Simulation summary

Task: estimate the DFT (PBEsol) result for CaLaMn2O6 in Fm-3m, no. 225.
Answer: average volume per atom 10.9 Å³ per atom

Q: What does DFT (PBEsol) give for cubic BaSnO3 in Pm-3m, no. 221 (-1.2% biaxial strain in the (110) plane)?
A: The average volume per atom is 13.9 Å³ per atom.
In experiments on unstrained BaSnO3 (Pm-3m), the volume is 13.87 Å³/atom (diffraction).

Q: What does r2SCAN meta-GGA give for Ta3CP2 in Amm2?
A: The average volume per atom is 15.8 Å³ per atom.

Q: What does HSE06 hybrid DFT give for KPb2AsF2 in P-6m2, no. 187 (at 2 GPa)?
A: The theoretical band gap E_g is 0.67 eV.

Q: What does GFN1-xTB (tight binding) give for WMoS2Se2 in P-6m2, no. 187 (-1% uniaxial strain along [1-100])?
A: The average volume per atom is 18.1 Å³ per atom.

Q: What does PBE+SOC give for SnGe in R-3m, no. 166 (+0.75% uniaxial strain along [11-20])?
A: The near-Fermi-level density of states (DOS, window half-width ≈ 0.2 eV) is 0.044 states/eV per atom.

Task: estimate the HSEsol result for sulvanite Cu3NbS4 in P-43m (+2% uniaxial strain along [001], other dimensions held).
Answer: theoretical lowest direct bandgap 3.127 eV

Q: What does PBE0@PBE give for CaMg2PBi in P3m1, no. 156?
A: The theoretical band gap E_g is 1.90 eV.

Q: What does r2SCAN+rVV10 give for cubic InN?
A: The empirical-model Hv is 8.029 GPa, the longitudinal sound velocity v_l (polycrystalline) is 5.569 km/s, the polycrystalline transverse sound velocity is 2.781 km/s and the Debye temperature from elastic constants is 372.1 K.
Experiment gives InN (P63mc) a nanoindentation hardness of 8.8 GPa (295 K, nanoindentation on the basal faces) and a Debye temperature of 674 K (300 K).

Q: What does DFT (PBEsol) give for SrIn in Pm-3m, no. 221 (remark: without LO-TO splitting)?
A: The highest optical phonon frequency at Γ is 113 cm⁻¹.

Task: estimate the BLYP result for MgGeN2 in R3m, no. 160 (-0.8% biaxial strain in the (0001) plane).
Answer: theoretical band gap E_g 0.44 eV
Experiment gives MgGeN2 (Pna21) a band gap of 4.28 eV (film, optical transmittance).

Task: estimate the DFT (PBEsol) result for YAlO3 in R32, no. 155 (-1% uniaxial strain along [0001]).
Answer: theoretical band gap E_g 4.06 eV

Task: estimate the DFT (PBEsol) result for BaSrZrSnO6 in I-4.
Answer: theoretical lowest direct bandgap 3.718 eV

Q: What does DFT (PBEsol) give for Co2AgCu in P2/m, no. 10 (+1.5% biaxial strain in the (001) plane)?
A: The average volume per atom is 12.6 Å³ per atom.

Task: estimate the r2SCAN meta-GGA result for GaAlNP in Pmm2, no. 25.
Answer: average volume per atom 15.1 Å³ per atom

Q: What does HSE06@PBE give for Ta2O5 in Pmmn (-1.5% biaxial strain in the (001) plane)?
A: The theoretical band gap E_g is 4.30 eV.
As measured, unstrained Ta2O5 (phase not stated) has a band gap of 4.2 eV (300 K).

Q: What does PBE+U give for Cd4FeGaO7 in P63/mmc?
A: The heat of formation is -1.50 eV atom⁻¹.

Q: What does DFT (PBEsol) give for Sr2TiRuO6 in P4/mmm, no. 123 (-2.25% biaxial strain in the (001) plane)?
A: The unit-cell parameter a is 3.796 Å, the unit-cell edge length c is 7.951 Å, the mass density is 6.089 g cm⁻³, the mean nearest-neighbour (NN) spacing is 2.068 Å, the shortest O–X distance (X in the first shell) is 1.898 Å and the longest center-to-vertex distance in the O coordination polyhedron is 2.014 Å.

Task: estimate the RPBE result for KBiHf2O6 in Pmm2, no. 25 (+3% uniaxial strain along [010]).
Answer: theoretical lowest direct bandgap 2.838 eV

Task: estimate the r2SCAN meta-GGA result for Ge7Si in Pmn21, no. 31.
Answer: polycrystalline transverse sound velocity 3.404 km/s and Debye temperature from elastic constants 396.6 K

Task: estimate the DFT (PBEsol) result for Ru3Ga4 in C2/m, no. 12 (+0.5% biaxial strain in the (100) plane).
Answer: unit-cell parameter a 11.56 Å, cell length b 4.088 Å, unit-cell edge length c 5.123 Å, mass density 8.517 g cm⁻³, mean nearest-neighbour (NN) spacing 2.512 Å and shortest Ga–X distance (X in the first shell) 2.525 Å

Q: What does GW (G0W0 from PBEsol) give for WMo3Se8 in Pmm2, no. 25?
A: The theoretical lowest direct bandgap is 1.609 eV.

Q: What does PET-OMAD-S (machine-learned potential) give for ZnGeN2 in R3m, no. 160 (+1.6% biaxial strain in the (0001) plane)?
A: The average volume per atom is 11.8 Å³ per atom.
Experiment gives unstrained ZnGeN2 (Pna21) a volume of 11.40 Å³/atom (diffraction).

Q: What does DFT (PBEsol) give for BaAlBO3F2 in P-62c, no. 190 (-1.5% biaxial strain in the (0001) plane)?
A: The theoretical band gap E_g is 6.31 eV.
When unstrained BaAlBO3F2 (P-62c) is measured, the optical gap is 7.52 eV (UV absorption edge).